First-principles data

Hf₄NiGe₄ (C2/m) by DFT (r2SCAN) => V/N 17.1 Å³/atom
HfTe₄ (P2₁/m) by DFT (r2SCAN) => V/N 35.5 Å³/atom
VCo2Ga4 (R-3m) by DFT (r2SCAN) => V/N 13.5 Å³/atom
Nb₅Te₄ (I4/m) by DFT-PBEsol => V/N 21.3 Å³/atom; vs observed: volume = 21.63 Å³/atom (diffraction)
PdGe₂Si₂₁O₄₈ (C2) by DFT (r2SCAN) => V/N 12.9 Å³/atom
ordered HgGeAs₁.₅P₀.₅ (C2) by r2SCAN+rVV10 => V/N 24.3 Å³/atom
double perovskite Sr₂LaBiO₆ by hybrid DFT (HSE06) => V/N 15.8 Å³/atom
Rb7Na4LiCe4F24 (P1) by r2SCAN+U => V/N 18.3 Å³/atom
LiMgIn (P6₃/mmc) by DFT (r2SCAN) => V/N 20.3 Å³/atom
TiNb₂ (C2/m) by DFT (r2SCAN) => V/N 17.7 Å³/atom
FeTiTaO₆ (P4₂nm) by r2SCAN+U => V/N 10.9 Å³/atom
BiSbTe₃ (R3m) by vdW-DF-cx => V/N 32.9 Å³/atom